Calculated properties

Mg4Zn3O7 in R-3m, rhombohedral was studied in BLYP, where its calculated largest energy gap near the Fermi level equals 2.035 eV and its calculated energy separation between the highest filled and lowest empty states equals 2.035 eV.
Within r2SCAN, a neutral Ti-on-Ag antisite in BaAg2TiS4 in I222 (32-atom cell, from the pure elements) is found to have an E_form of -0.71 eV.
Within r2SCAN+D4, a sheet of InGaS2 in P63mc (4 layers) is found to have a CBM effective mass of 0.23 m0.
a Li4MgHg2Ge(11-20) slab in R3m, rhombohedral (6.8 Å thick) was studied in vdW-DF, where its work function Φ equals 3.39 eV.
Within PBEsol, the (10-10) surface of ZrN in P63/mmc (11.1 Å film) is found to have a DOS within ~0.2 eV of EF of 0.389 states/eV per atom.
A neutral C vacancy (site 1 of 3) in Hf5NbC6 in P-3m1 (48-atom cell, from the pure elements) was studied in PET-MAD-S 1.6 (machine-learned potential), where its E_form equals 1.58 eV.
A neutral O vacancy (next to 2 Al and 2 Y) in YAlO3 in R32 (40-atom cell, from the pure elements) was studied in optB88-vdW (remark: doubtful: it includes the strain energy of another functional's geometry), where its E_form equals 7.03 eV.
Within rev-vdW-DF2, α-plumbous oxide in P4/nmm, tetragonal is found to have a unit cell dimension a of 4.033 Å and a c of 5.040 Å. In the lab, it shows a = 3.968, c = 4.999 Å (77 K, diffraction).